* (100) CoFe surface (space group Cmmm, No. 65), 7.1 Å slab: EAM (force field) surface energy σ 2.0 J m-2
* β-GaSe: HSE06@PBE theoretical bandgap 1.6 eV [experimental value: band gap = 2.0 eV]
* InGa2As3 (space group Cm), neutral As vacancy (next to 2 Ga and 2 In), 30-atom cell, from the pure elements: PBE formation enthalpy 2.4 eV
* In₃Ga₃Al₂N₈ (space group P3m1, No. 156): PBE lattice constant a 3.323 Å, cell length c 21.82 Å
* Al4NiAg3 (space group R-3m): r2SCAN (remark: doubtful: it includes the strain energy of another functional's geometry) heat of formation -0.1 eV per atom
* HfZrN2Cl2 (space group R3m), sheet, 1 layer: SevenNet-l3i5+D3(BJ) (machine-learned potential) heat of formation -1.9 eV per atom
* Sr₂HfRuO₆ (space group I4/m, No. 87): PBEsol DOS within ~0.4 eV of EF 0.299 states/eV per atom, near-EF spin polarization -60.65 %, maximum site-projected spin moment 1.381 μ_B
* CuPt-ordered InAlP2 (space group R3m), (11-20) surface, 8.0 Å film: PW91 ionization potential (IP) 5.5 eV
* ordered Sn₀.₅Ge₀.₂₅Si₀.₂₅ (space group C2/m, No. 12): PBE V/N 29 Å³/atom
* tetragonal perovskite PbTiO₃, In at the Pb position (In_{Pb}), x_In = 25%: HSE06 theoretical electronic gap between occupied and empty levels 1.023 eV, total magnetic moment per cell 0.999 μ_B, maximum site-projected spin moment 0.467 μ_B
* InGaNAs (space group R3m, No. 160), C at the N position (C_{N}), x_C = 25%: SCAN DOS within ~0.4 eV of EF 0.214 states/eV per atom
* AuPdZn₂ (space group Fm3̄m, No. 225): r2SCAN theoretical bandgap 0.0 eV